MoPt₂Ag in P4/mmm, No. 123; DFT-LDA; D(E) averaged from about 0.2 eV below to about 0.2 eV above EF: 0.550 states/eV per atom; mean carrier speed at the Fermi energy: 5.502 10⁵ m/s
Al₆P₅As in P3m1, No. 156, under 0.5 GPa pressure; r2SCAN meta-GGA; unit-cell edge length a: 3.886 angstrom; lattice parameter c: 19.04 angstrom; mass density: 2.612 g cm⁻³; mean NN distance: 2.370 angstrom; shortest As–neighbor distance in the first coordination shell: 2.410 angstrom; longest As–neighbour distance in the first coordination sphere: 2.446 angstrom
Ir₂CuZn in P4mm, No. 99, uniaxial strain ε = -0.75% along [100]; HSE06 hybrid DFT (remark: without LO-TO splitting); highest-frequency Γ mode without LO–TO splitting: 223 cm⁻¹
BaMg₂N₂ in P3̄m1, No. 164, under 3 GPa pressure; PET-OMat-S+D3(BJ) (machine-learned potential); lattice thermal conductivity at 300 K, averaged over x, y and z: 6.915 W/mK; lattice thermal conductivity perpendicular to the c axis at 300 K: 8.200 W/mK; κph ∥ c at 300 K: 4.345 W/mK; mean phonon thermal conductivity κph at 300 K, excluding phonon-isotope scattering: 7.022 W/mK
hafnium silicate in I4₁/amd, No. 141, uniaxial strain ε = -3% along [110]; PET-MAD-S 1.6 (machine-learned potential); V/N: 10.7 Å³/atom; vs experimental value: unstrained HfSiO4 (I41/amd): volume = 10.73 Å³/atom (diffraction)
NbPt₃ in P4/mmm, No. 123; DFT (PBEsol); directionally averaged resistivity–mean free path product: 6.436 10⁻¹⁶ Ω m²; basal-plane ρλ: 5.258 10⁻¹⁶ Ω m²; ρ0λ along c: 11.66 10⁻¹⁶ Ω m²; Hill-averaged Poisson ratio: 0.327; longitudinal sound speed in the polycrystalline material: 4.706 km/s; aggregate shear-wave velocity VS: 2.387 km/s
In4P2AsSb in R3m; DFT (PBEsol); C44: 22.77 GPa; Hill-averaged Poisson ratio: 0.302; empirical Vickers hardness estimate: 3.837 GPa; longitudinal sound speed in the polycrystalline material: 4.122 km/s; aggregate shear-wave velocity VS: 2.195 km/s; θD^el: 239.7 K
In2H2I3Br in Fmm2; PET-OMat-S (machine-learned potential); heat of formation: -0.40 eV atom⁻¹
Sc₄Co in I4/m, No. 87, (100) plane strained biaxially by -0.5%; r2SCAN meta-GGA; D(E) averaged from about 0.2 eV below to about 0.2 eV above EF: 1.097 states/eV per atom; E(ε) − E(0): 0.212 meV per atom; direction-averaged in-plane stress σip (positive for tension): -0.381 GPa
RhScAl₂S₆ in R3̄, No. 148; r2SCAN meta-GGA; average ε∞: 9.814; zero-frequency electronic refractive index (directional average): 3.133
ScTa2Al4 in I4/mmm; r2SCAN meta-GGA; D(E) averaged from about 0.2 eV below to about 0.2 eV above EF: 0.366 states/eV per atom
ZrNi₂Si₂ in I4/mmm, No. 139, (001) plane strained biaxially by -1.2%; r2SCAN+SOC; V/N: 13.4 Å³/atom; vs experimental value: unstrained ZrNi2Si2 (I4/mmm): volume = 13.61 Å³/atom (diffraction)
magnesium metavanadate in C2/m, No. 12, +1.6% (001) biaxial strain, out-of-plane dimension fixed; HSE06 hybrid DFT (remark: doubtful: this method may have relaxed the cell to another structure than the given one); calculated Eg (direct): 4.330 eV
Cs₄KF₅ in I4, No. 79; HSE06 hybrid DFT; CBM effective mass: 0.43 m_0
LaRhSi₃ in I4mm, No. 107; DFT (PBEsol) (remark: without LO-TO splitting); highest-frequency Γ mode without LO–TO splitting: 368 cm⁻¹
CaSn3Se4 in Pm-3m; DFT-LDA; V/N: 25.5 Å³/atom